formula	symmetry	system	experimental value	method	result
BaCa4P4Sr	C2/m	-	-	HSE06 hybrid DFT	density 2.838 g/cm³; mean nearest-neighbor separation 2.941 angstrom; length of lattice vector a 17.40 angstrom; b-axis lattice constant 4.735 angstrom; unit cell dimension c 8.196 angstrom; lattice angle β of the conventional cell 118.1 degrees
Bi2Li4Sr	R-3m	-	-	DFT (PBEsol)	density 5.316 g/cm³; mean nearest-neighbor separation 2.899 angstrom; length of lattice vector a 4.770 angstrom; unit cell dimension c 25.36 angstrom; average distance from the Bi site to its 7 nearest neighbors 2.911 angstrom
NiO2Pd	I4_122	-	-	r2SCAN meta-GGA	density 7.380 g/cm³; mean nearest-neighbor separation 1.925 angstrom; length of lattice vector a 4.147 angstrom; unit cell dimension c 10.31 angstrom; average nearest-neighbor distance around Pd (CN = 4) 2.013 angstrom; average nearest-neighbor distance around Ni (CN = 4) 1.896 angstrom
NiO6Zn5	C2/m	-	-	r2SCAN meta-GGA	density 6.936 g/cm³; mean nearest-neighbor separation 2.113 angstrom; length of lattice vector a 5.208 angstrom; b-axis lattice constant 9.018 angstrom; unit cell dimension c 5.208 angstrom; lattice angle β of the conventional cell 109.5 degrees
VW	Fd-3m	-	-	r2SCAN meta-GGA	density 13.38 g/cm³; mean nearest-neighbor separation 2.665 angstrom; length of lattice vector a 6.155 angstrom; average distance from the V site to its 8 nearest neighbors 2.665 angstrom
Cd2MgSe3	P-3m1	-	-	r2SCAN meta-GGA	density 6.061 g/cm³; mean nearest-neighbor separation 2.797 angstrom; length of lattice vector a 3.974 angstrom; unit cell dimension c 9.738 angstrom; average distance from the Se site to its 6 nearest neighbors 2.811 angstrom
AuCaLi	Imm2	-	-	r2SCAN meta-GGA	density 6.168 g/cm³; mean nearest-neighbor separation 2.802 angstrom; length of lattice vector a 4.502 angstrom; b-axis lattice constant 7.514 angstrom; unit cell dimension c 7.766 angstrom; average distance from the Li site to its 10 nearest neighbors 3.035 angstrom
CsCl-type RhIn	Pm-3m	-2% biaxial strain in the (001) plane	-	r2SCAN meta-GGA	density 11.00 g/cm³; mean nearest-neighbor separation 2.776 angstrom; shortest bond length from Rh to its first coordination sphere 2.776 angstrom; maximum distance from Rh to its first-shell neighbors 2.776 angstrom; ε⊥ (normal to the (001) plane) 4.053 %
ordered Ge0.25Si0.75	P-6m2	-	-	r2SCAN meta-GGA	density 3.144 g/cm³; mean nearest-neighbor separation 2.369 angstrom; length of lattice vector a 3.868 angstrom; unit cell dimension c 12.79 angstrom; average distance from the Ge site to its 4 nearest neighbors 2.391 angstrom
CMn2	P-3m1	-	-	r2SCAN meta-GGA	density 6.482 g/cm³; mean nearest-neighbor separation 1.985 angstrom; length of lattice vector a 2.853 angstrom; unit cell dimension c 4.429 angstrom; average distance from the Mn site to its 3 nearest neighbors 1.985 angstrom
B2 PtSc	-	-	a = 3.268 Å	DFT (PBEsol)	density 11.51 g/cm³; mean nearest-neighbor separation 2.823 angstrom; length of lattice vector a 3.260 angstrom; average distance from the Pt site to its 8 nearest neighbors 2.823 angstrom
NbPt3	Pm-3m	+1% biaxial strain in the (001) plane	-	r2SCAN meta-GGA	density 17.81 g/cm³; mean nearest-neighbor separation 2.807 angstrom; shortest bond length from Nb to its first coordination sphere 2.807 angstrom; maximum distance from Nb to its first-shell neighbors 2.838 angstrom; ε⊥ (normal to the (001) plane) -1.233 %